Calculated properties

Task: estimate the SevenNet-0 (machine-learned potential) result for rhombohedral GaInO3 (R32).
Answer: atomic volume 11.6 Å3/atom
In the lab, GaInO3 (P63/mmc) shows a volume of 11.42 Å³/atom (diffraction).

Q: What does DFT-r2SCAN give for monoclinic TiMoSi4 (P2/c)?
A: The density of electronic states g(E) within roughly 0.4 eV on either side of the Fermi level is 0.365 states/eV per atom.